Simulation summary

When the (010) surface of Ni2Ge (Pnma) (3.8 Å film) is calculated with DFT-PBEsol, the density of states within about 0.2 eV of the Fermi level is 1.120 states/eV per atom. When ordered Ge₀.₇₅Si₀.₂₅ (#160) is calculated with HSE06@PBE, the computed smallest direct gap is 0.982 eV. When a 2D sheet of BiSb₃Se₂Te₄ is calculated with HSEsol, the computed widest gap near the Fermi level is 1.002 eV and the computed gap between filled and empty levels is 1.002 eV. In the lab, the (100) surface of Ga2O3 (C2/m) shows an electron affinity of 4 eV (single crystal, (100) face, photoemission spectroscopy). When a monoclinic Ga₂O₃(100) slab (d_slab = 17.9 Å) is calculated with DFT-PBEsol, the electron affinity is 4.9 eV. We ran PET-OMat-S (machine-learned potential) on MgSiAs₂ (#156) and found that its lowest optical phonon at the zone centre (negative if imaginary) is 63.72 cm⁻¹. We ran BLYP on a (11-20) film of YAlO3 (about 8 Å thick (on the ordered crystal's own axes), with S for the outermost O) and found that its electron affinity is 3.9 eV. We ran DFT-r2SCAN on an anatase HfO₂(001) slab (d_slab = 13.1 Å) (remark: doubtful: it includes the strain energy of another functional's geometry) and found that its surface energy is 1.5 J/m². We ran DFT (LDA) on CoRh₃Ag₂Cu₂ (#1) (remark: doubtful: it includes the strain energy of another functional's geometry) and found that its formation energy is 0.2 eV per atom. When a Zr₃WRu₂Si₃(010) slab (#38) (d_slab = 5.9 Å) is calculated with DFT-r2SCAN, the work function is 4.0 eV. When CaPbZrTiO6 (Pm) is calculated with WC (remark: doubtful: the cell and its end members may not have kept one structure), the energy of mixing from CaPbTi2O6 and CaPbZr2O6 in the Pmm2 structure is 7.506 meV/atom. We ran DFT-PBE on S phase (MgCuAl₂) and found that its density of states within about 0.2 eV of the Fermi level is 0.273 states/eV per atom. We ran HSE03 on a TiS₂(110) slab (#122) (d_slab = 5.7 Å) and found that its computed smallest direct gap is 1.897 eV. We ran DFT-PBE on Ga3Al3P4As2 (Pmm2) and found that its computed widest gap near the Fermi level is 1.359 eV and its computed gap between filled and empty levels is 1.359 eV. When a Si₃CGe₂(100) slab (#119) (d_slab = 5.4 Å) is calculated with DFT-PBEsol, the density of states within about 0.2 eV of the Fermi level is 0.424 states/eV per atom. When ordered W₀.₅Mo₀.₅ (#67) is calculated with DFT-PBEsol, the lattice constant a is 3.138 Å, the lattice constant b is 4.443 Å, the lattice constant c is 8.890 Å, the density is 15.00 g/cm³, the mean distance to the nearest neighbour is 2.713 Å and the shortest distance between two atoms is 2.707 Å. When As(Ge) (site 2 of 3) in ordered Sn₀.₅Ge₀.₅ (#156) (sublattice concentration 1/12) is calculated with DFT-r2SCAN (remark: doubtful: it includes the strain energy of another functional's geometry), the substitution energy is 0.2 eV. We ran PBE+D3(BJ) on Pt₃Se₅S (#146) (remark: doubtful) and found that its density of states within about 0.2 eV of the Fermi level is 0.211 states/eV per atom. When InOCl (Pmmn) is calculated with PBE+D3(BJ), the mean electron effective mass is 0.33 electron masses. We ran r²SCAN+D3(BJ) on a B2 AgCd(110) slab (d_slab = 11.7 Å) (remark: doubtful: it includes the strain energy of another functional's geometry) and found that its surface energy is 1.1 J/m². When ordered In₀.₂₅Ga₀.₇₅P (#8) is calculated with DFT-PBE (remark: doubtful), the mean electronic relative permittivity is 10.64 and the long-wavelength refractive index (mean over directions) is 3.263. Measurements on bulk TaSi2 (P6422) find a band gap of 0 eV (a metal, no gap). When a TaSi₂(001) slab (#139) (d_slab = 4.1 Å) is calculated with DFT-r2SCAN, the computed band gap is 0.0 eV. We ran DFT-r2SCAN on TaW3 (R-3m) and found that its density of states within about 0.2 eV of the Fermi level is 0.341 states/eV per atom and its mean Fermi velocity is 7.608 10⁵ m/s. When neutral Vac(S) (next to 2 Ta and 1 W) in Ta₂WReS₈ (#25) (periodic cell with 24 atoms) is calculated with DFT (LDA), the density of states within about 0.4 eV of the Fermi level is 0.196 states/eV per atom. We ran DFT-r2SCAN on K(Ba) in BaPd₂As₂ (#123) (with 25% potassium) and found that its density of states within about 0.4 eV of the Fermi level is 0.550 states/eV per atom. When neutral Vac(P) (next to 1 Al and 3 In) in In₂Al₂P₃As (#8) (biaxial ε_∥ = +0.5%, (001) plane in the ordered lattice's basis, cell size 48 atoms, μ_i at pure-element values) is calculated with AM05 (remark: doubtful: it includes the strain energy of another functional's geometry), the formation energy is 2.7 eV. When neutral Cr(Mg) in MgCr₂O₄ (#141) (periodic cell with 28 atoms) is calculated with PBE+U, the net spin moment of the cell is 4 μB and the largest spin moment on one atom is 3.691 μB. We ran DFT-PBEsol on an AgAl₃(100) slab (#12) (d_slab = 9.6 Å) (remark: doubtful: it includes the strain energy of another functional's geometry) and found that its surface energy is 0.8 J/m². We ran optB88-vdW on an Ag₂Cd(001) slab (#71) (d_slab = 13.5 Å) and found that its computed band gap is 0.0 eV. When a chalcopyrite ZnGeP₂(110) slab (d_slab = 7.8 Å) is calculated with DFT-PBE, the mean distance to the nearest neighbour is 2.321 Å, the distance between the film's outermost nuclei is 6.502 Å and the shortest distance between two atoms is 2.245 Å. When a CoPt(001) slab (#51) (d_slab = 13.7 Å) is calculated with DFT-PBEsol, the density of states within about 0.2 eV of the Fermi level is 1.152 states/eV per atom, the spin polarisation near the Fermi level is -64.00 % and the largest spin moment on one atom is 1.953 μB. When the (100) surface of HfZrO4 (I-4m2) (6.0 Å film) is calculated with MACE-MPA-0 (machine-learned potential), the surface energy is 0.9 J/m². When the (100) surface of TaNiAl2 (I-4m2) (5.6 Å film) is calculated with WC (remark: doubtful: it includes the strain energy of another functional's geometry), the surface energy is 2.1 J/m².